Sn2SiN4 in Fd-3m was studied in PBEsol, where its VRH Poisson's ratio equals 0.226, its Vickers hardness predicted by an empirical model equals 22.00 GPa, its longitudinal wave velocity of the polycrystalline aggregate equals 7.847 km s⁻¹, its polycrystalline shear wave velocity equals 4.668 km s⁻¹ and its θD from elastic constants equals 683.5 K.
Within PBEsol, Zn2MgO3 in R3 (P = 15 GPa) is found to have an atomic volume of 10.8 A^3/atom.
Within PET-OMat-S (machine-learned potential), Hf2WTiO8 in Pm is found to have an atomic volume of 12.1 A^3/atom.
Ga2AlAs3 in P3m1 (on the lattice of Ga2AlP3) was studied in LDA, where its calculated lowest direct bandgap equals 1.547 eV.
Within PET-OMAD-S (machine-learned potential), In2GaAlN4 in P3m1 (P3m1 order with 10% unlike pairs) is found to have an atomic volume of 13.2 A^3/atom.
Ba5Co2Cr3O14 in P1 was studied in PBE+U, where its lattice constant a equals 5.820 Å, its b lattice parameter equals 5.823 Å and its c-axis lattice parameter equals 12.13 Å.
Pt3TiSi4 in Pm (ε_biax = +3% in the (001) plane) was studied in r²SCAN (remark: doubtful: the average over energy may be far from the value at the Fermi level itself, and can even change the other way), where its electronic density of states near the Fermi level (within about 0.2 eV) equals 0.517 states/eV per atom.
Sn2GeSiN4 in Pmc2_1 was studied in PBEsol (remark: doubtful), where its harmonic average of the effective mass of holes over crystal directions equals 0.443 m₀.
AlCu in P3m1 was studied in r²SCAN, where its calculated E_gap equals 0.00 eV. In the lab, AlCu (C2/m) shows a band gap of 0 eV (metallic, no gap).
Within PBE, IrWO4 in Pmmm is found to have a d_max from W to its first coordination shell of 2.061 Å.
Ga2FeTe4 in P-42m (P = 3 GPa) was studied in r2SCAN+rVV10, where its net magnetization equals 0.00 μ_B/atom.
PdNi3Ge2Si2 in Pm (-2% uniaxial strain along [100]) was studied in PBE, where its atomic volume equals 13.6 A^3/atom.
YLuO2F2 in R3m was studied in PBEsol (remark: doubtful), where its harmonic average of the effective mass of holes over crystal directions equals 3.410 m₀.
body-centered cubic lithium was studied in PBEsol, where its elastic stiffness c44 equals 10.69 GPa, its unscreened plasma energy averaged over polarisation directions equals 6.717 eV, its ρ × λ (directional average) equals 9.383 10⁻¹⁶ Ω m² and its VRH Poisson's ratio equals 0.360. Experiment gives it a C44 of 8.78 GPa (bcc, single crystal, 298 K), a plasma energy of 6.4 eV (Drude fit to optical data) and a Poisson's ratio of 0.36 (bcc, polycrystal, derived from measured elastic moduli).
AlInAsSb in P3m1 was studied in PET-MAD-S 1.6 (machine-learned potential), where its K0 equals 53 GPa.
AlBN2 in Pmm2 (P = 1.5 GPa) was studied in LDA, where its effective mass of electrons equals 0.47 m₀.
TiHf2N2O in I4/mmm (P = 8 GPa) was studied in PBEsol, where its dilatation ΔV/V equals -2.691 %.
Within PBE, wurtzite magnesium selenide in P6_3mc is found to have an enthalpy of formation of -1.26 eV per atom. As measured, MgSe (NaCl type (B1), Fm-3m) has a formation enthalpy of -272 kJ/mol, or -1.41 eV/atom (298 K).
Within PBE+D3(BJ), Ga4Te2SeS in P3m1 is found to have an average nearest-neighbor distance of 2.501 Å, a lattice constant a of 3.903 Å, a c-axis lattice parameter of 15.98 Å and an average of the 4 shortest interatomic distances from the Ga site of 2.530 Å.
MoTiNa2O6 in R3 (ε_biax = +1.5% in the (0001) plane) was studied in LDA, where its atomic volume equals 11.1 A^3/atom.
Al4TeSe2S in P3m1 was studied in PBE+D3(BJ), where its atomic volume equals 25.1 A^3/atom.
SnTiPbBaO6 in F-43m (uniaxial [001] strain of -1.2%) was studied in PBE, where its density ρ equals 7.492 g cm⁻³, its average nearest-neighbor distance equals 2.166 Å, its minimum distance from O to its nearest neighbors equals 1.960 Å, its d_max from O to its first coordination shell equals 2.094 Å and its mean lateral strain ε_lat equals 0.337 %.
Cu3Cd3P4 in P-42m was studied in PET-OMat-S (machine-learned potential), where its elastic stiffness c11 equals 103.5 GPa, its elastic stiffness c12 equals 57.34 GPa, its elastic stiffness c13 equals 54.97 GPa, its elastic stiffness c33 equals 97.55 GPa and its elastic stiffness c44 equals -5.79 GPa.
In4P3As in R3m (-2% biaxial strain in the (0001) plane) was studied in PBEsol, where its elastic strain energy equals 9.009 meV atom⁻¹ and its direction-averaged in-plane stress σip (positive for tension) equals -2.814 GPa.
InTi in P4/mmm (uniaxial [100] strain of -0.75%) was studied in PBE, where its atomic volume equals 19.3 A^3/atom.
VWO4 in Cmmm (uniaxial [100] strain of -2%) was studied in PBEsol, where its electronic density of states near the Fermi level (within about 0.4 eV) equals 0.554 states/eV per atom, its maximum atom-resolved spin moment equals 1.236 μ_B, its elastic strain energy equals 7.256 meV atom⁻¹ and its σ_uniaxial (tensile > 0) equals -10.61 GPa.
Within LAK, BiNi2Y2Sb in R3m is found to have an effective mass of electrons of 0.66 m₀.
AlCuCoW in P4mm was studied in PBEsol, where its electronic density of states near the Fermi level (within about 0.2 eV) equals 0.569 states/eV per atom and its avg. Fermi velocity vF equals 3.586 10⁵ m/s.
Within PET-OMAD-S (machine-learned potential), TiZrHfN3 in P3m1 is found to have a Voigt–Reuss–Hill shear modulus of 142.1 GPa, a polycrystalline Young's modulus (Hill) of 357.9 GPa, an elastic stiffness c11 of 421.2 GPa, an elastic stiffness c12 of 134.9 GPa, an elastic stiffness c13 of 184.8 GPa and an elastic stiffness c33 of 381.6 GPa.
Within r²SCAN, InBAs2 in P-4m2 (ε_biax = +1.5% in the (001) plane) (remark: doubtful: so small a gap may close between the k-points) is found to have a calculated E_gap of 0.02 eV.
Within PBE, VGaGe2 in P3m1 is found to have a density ρ of 5.928 g cm⁻³, an average nearest-neighbor distance of 2.517 Å, a lattice constant a of 4.015 Å, a c-axis lattice parameter of 16.00 Å and an average of the 4 shortest interatomic distances from the Ge site of 2.561 Å.
A nanosheet of SnSSe (uniaxial Δa/a0 = +2.4% at fixed transverse dimensions, with a the shortest lattice vector) was studied in PBEsol (remark: doubtful), where its E_vac − E_CBM equals 5.56 eV.